Simulation summary

We ran GLLB-SC on MgHgS2 in R3m (uniaxial strain ε = -2.4% along [11-20]) and found that its calculated minimum direct energy gap is 1.849 eV.
We ran HSE06@PBE on SnSiC2 in P-4m2 and found that its calculated minimum direct energy gap is 2.866 eV.
We ran mBJ on GaAlN2 in P3m1 (uniaxial strain ε = +0.5% along [1-100]) and found that its calculated minimum direct energy gap is 3.954 eV.
We ran r2SCAN+D4 on rhombohedral LaGaO3 in R-3c (+0.75% uniaxial strain along [0001]) and found that its calculated minimum direct energy gap is 4.674 eV. As measured, unstrained LaGaO3 (orthorhombic perovskite, Pnma) has a band gap of 4.4 eV.
We ran GW (G0W0@PBEsol) on Ge2Si in C2/m (+0.5% biaxial strain in the (001) plane) and found that its calculated minimum direct energy gap is 1.464 eV.
We ran GW (G0W0@PBE) on Na2Ba2H3F3 in P-4m2 (at 3 GPa) and found that its calculated minimum direct energy gap is 5.871 eV.
When LiAgCl2 in R-3m (uniaxial strain ε = -1.6% along [1-100]) is calculated with HSE06@PBE, the calculated minimum direct energy gap is 4.583 eV.
When cubic perovskite AlBiO3 in Pm-3m is calculated with HSE06, the calculated minimum direct energy gap is 2.933 eV.
When Mo4Te3S5 in Cm is calculated with HSE06@PBE, the calculated minimum direct energy gap is 1.415 eV.
When a 2D sheet of MoSSe (biaxially strained in plane by +1%) is calculated with HSE06@PBE, the calculated minimum direct energy gap is 1.907 eV.
When InS (indium(II) sulfide) in C2/m (+1% (010) biaxial strain) is calculated with LDA, the calculated minimum direct energy gap is 1.221 eV. When unstrained InS (β, orthorhombic) is measured, the smallest direct gap is 2.58 eV.
We ran GW (G0W0@PBE) on K2Se3 (dipotassium triselenide) in Cmc21 and found that its calculated minimum direct energy gap is 1.566 eV.
We ran HSE06 on cubic perovskite potassium metaniobate and found that its calculated minimum direct energy gap is 3.333 eV.
When Zn4SSe2Te in Pmm2 (-2% uniaxial strain along [100]) is calculated with vdW-DF-cx, the calculated minimum direct energy gap is 1.098 eV.
When ZrSn3Se8 in P-3m1 is calculated with LDA, the calculated minimum direct energy gap is 0.640 eV.
When Zr3N2O3 in Cmcm (uniaxial strain ε = -0.5% along [001]) is calculated with PBE0@PBE, the calculated minimum direct energy gap is 5.238 eV.
We ran HSE06@PBE on Ga4SeS3 in Pm and found that its calculated minimum direct energy gap is 2.791 eV.
We ran r2SCAN on LuBiAl2O6 in P4/mmm (with the lattice vectors of LaBiAl2O6) and found that its calculated minimum direct energy gap is 3.403 eV.
We ran HSE06@PBE on β-carborundum (+0.75% (110) biaxial strain) and found that its calculated minimum direct energy gap is 5.631 eV. Experiment gives unstrained SiC (3C, F-43m) a smallest direct gap of 6.0 eV (298 K).
We ran HSE06 on CaPbHf2O6 in P4/mmm (with the lattice vectors of CaPbTi2O6) and found that its calculated minimum direct energy gap is 4.411 eV.
We ran HSE06@PBE on InGa2As3 in Cmc21 and found that its calculated minimum direct energy gap is 0.880 eV.
When BAlAs2 in P3m1 is calculated with GW (G0W0@PBE) (remark: doubtful: the step to a band edge, which was taken from another method's bands, may not hold here), the calculated minimum direct energy gap is 0.949 eV.
When Ag2Cu2Cl3Br in Pmm2 is calculated with LDA+U, the calculated minimum direct energy gap is 0.339 eV.
When TiO2 (titanium(IV) oxide) in P42/nmc is calculated with HSE06, the calculated minimum direct energy gap is 3.961 eV. When TiO2 (anatase, I41/amd) is measured, the smallest direct gap is 3.5 eV.
When Sb2SeTe2 in R3m is calculated with GW (G0W0@PBE), the calculated minimum direct energy gap is 0.240 eV. Experiment gives Sb2SeTe2 (alloy, R-3m) a band gap of 0.24 eV (300 K, infrared transmission).
When RbKAs2F12 in P-1 (+1.6% (001) biaxial strain) is calculated with HSE06@PBE, the calculated minimum direct energy gap is 7.764 eV.
When PtPdSe4 in P21/c (uniaxial strain ε = +1% along [001]) is calculated with HSEsol, the calculated minimum direct energy gap is 1.214 eV.
We ran PBEsol+D3 on wurtzite-derived zinc silicon nitride (+1% (001) biaxial strain) and found that its calculated minimum direct energy gap is 3.767 eV.
We ran PBEsol on Ga6AlSb7 in Imm2 (at a pressure of 6 GPa) and found that its calculated minimum direct energy gap is 0.792 eV.
We ran HSE03 on zinc-blende AlP in F-43m and found that its calculated minimum direct energy gap is 3.782 eV. When AlP (F-43m) is measured, the smallest direct gap is 3.63 eV (zincblende, 4 K, optical).
We ran BLYP on TaVO5 in P2/m (at a pressure of 15 GPa) and found that its calculated minimum direct energy gap is 0.883 eV.
When Ag2Se (disilver selenide) in Pn-3m (at a pressure of 0.5 GPa) is calculated with PBE0@PBE, the calculated minimum direct energy gap is 3.363 eV. In the lab, Ag2Se (P212121) at ambient pressure shows a band gap of 0.2 eV (polycrystal).